First-principles data

formula  symmetry  case  theory  remark  result  observed
high tridymite (SiO$_2$)  -  +2.25% shear strain between [0001] and [1-100]  HSE06@PBE  -  calculated smallest direct gap 7.127 eV  unstrained SiO2 (P42/mnm): optical gap = 8.75 eV (single crystal, 290 K, optical absorption threshold)
Hf2TiCN2  I4mm  -  LDA (VWN)  -  density of states within about 0.2 eV of the Fermi level 0.320 states/eV per atom  -
cubic K$_3$W$_4$O$_{12}$  Im$\bar{3}$m  -2% uniaxial strain along [001]  GGA-PBEsol  -  volume 12 Å³ per atom  -
monoclinic HfTi$_3$Si$_4$  Pm  +1.5% biaxial strain in the (001) plane  PET-MAD-S 1.6 (machine-learned potential)  -  energy relative to the unstrained cell 5.816 meV/atom; mean in-plane stress, positive in tension 3.968 GPa  -
layered hexagonal ScN  -  started as P63/mmc  PET-OMat-S+D3(BJ) (machine-learned potential)  -  formation energy -2.0 eV per atom  ScN (Fm-3m): formation enthalpy = -313.8 kJ/mol (298.15 K)
Mo$_2$Te$_3$S  -  2D sheet, +2.4% biaxial strain in its plane  GGA-PBEsol  -  lowest optical phonon at the zone centre (negative if imaginary) 83.19 cm⁻¹  -
tetragonal NiAg$_3$  P4/mmm  -0.5% uniaxial strain along [110]  LAK  doubtful  density of states within about 0.2 eV of the Fermi level 0.488 states/eV per atom  -
orthorhombic Ge$_2$SSe  Pmn2$_1$  -  LDA  doubtful: it includes the strain energy of another functional's geometry  formation energy -0.3 eV per atom  -
monoclinic SnGeSi$_4$O$_{12}$  C2  -2% biaxial strain in the (001) plane  revPBE+D3  -  calculated smallest direct gap 3.811 eV  -
RuCo  R-3m  -  optB86b-vdW  -  net magnetic moment 0.0 μB per atom  -
rhombohedral WS$_2$  -  -  LDA  -  volume 17 Å³ per atom  volume = 17.74 Å³/atom (diffraction)
ordered Al0.5In0.5GaO3  No. 146  -  MACE-MPA-0 (machine-learned potential)  -  shear modulus (Hill average) 83.65 GPa; Young's modulus (Hill average) 217.9 GPa; elastic constant C11 335.5 GPa; elastic constant C12 155.1 GPa; elastic constant C13 103.8 GPa; elastic constant C33 275.9 GPa  -